{"compound": "Cd4AgGaO6", "space_group": "P2/m", "method": "DFT (PBEsol)", "calculated energy gap [eV]": 0.00}
{"compound": "AlBNP", "space_group": "Cm", "method": "optB88-vdW", "calculated energy gap [eV]": 0.00}
{"compound": "ZnCr2O4", "space_group": "I41/amd", "method": "DFT (PBE)", "calculated energy gap [eV]": 1.41}
{"compound": "C", "space_group": "Fd-3m", "system": "+3% biaxial strain in the (001) plane", "method": "GW (G₀W₀@PBE)", "calculated energy gap [eV]": 4.41, "experiment": "unstrained C (diamond, Fd-3m): band gap 5.4 eV (298 K)"}
{"compound": "Pb2SSe", "system": "free-standing 2D crystal, in-plane uniaxial ε = +1%, ⊥ shortest lattice translation", "method": "HSE06@PBE", "calculated energy gap [eV]": 1.83}
{"compound": "LiMg14SbO16", "space_group": "P4/mmm", "method": "DFT (PBE)", "calculated energy gap [eV]": 1.55}
{"compound": "hexagonal Na3Sb", "space_group": "P63/mmc", "system": "on the lattice of Na3Bi", "method": "HSE06 hybrid DFT", "calculated energy gap [eV]": 0.92, "experiment": "Na3Sb (hexagonal, Na3As type, P63/mmc): band gap 1.1 eV (n-type)"}
{"compound": "CdZnSSe", "space_group": "P3m1", "method": "SCAN", "calculated energy gap [eV]": 0.97, "experiment": "Cd0.5Zn0.5S0.5Se0.5 (wurtzite, P63mc): band gap 2.43 eV (film, 300 K, optical transmission)"}
{"compound": "NbTiO4", "space_group": "Cmmm", "method": "LAK", "calculated energy gap [eV]": 0.00}
{"compound": "SnTiS2Se2", "space_group": "P3m1", "method": "HSEsol", "calculated energy gap [eV]": 0.77}
{"compound": "ZrPtP2F2", "space_group": "Pm", "method": "PBE+D3(BJ)", "calculated energy gap [eV]": 0.00}
{"compound": "HfZrSi2O8", "space_group": "I-4", "system": "in the HfZrGe2O8 lattice", "method": "revTPSS", "calculated energy gap [eV]": 4.06}
{"compound": "indium monosulfide", "system": "free-standing 2D crystal, uniaxial Δa/a0 = +4.5%, with a the shortest lattice vector", "method": "r2SCAN+D3(BJ)", "calculated energy gap [eV]": 2.07}
{"compound": "In2PAs", "space_group": "P-4m2", "system": "-1% uniaxial strain along [001]", "method": "HSE06 hybrid DFT", "calculated energy gap [eV]": 0.70}
{"compound": "HfZrPdPtSi2", "space_group": "Pmc2_1", "system": "+0.8% equibiaxial strain in (010)", "method": "optB88-vdW", "calculated energy gap [eV]": 0.00}
{"compound": "GeBi2Sb2S7", "space_group": "P3m1", "method": "PBE0@PBE", "calculated energy gap [eV]": 1.40}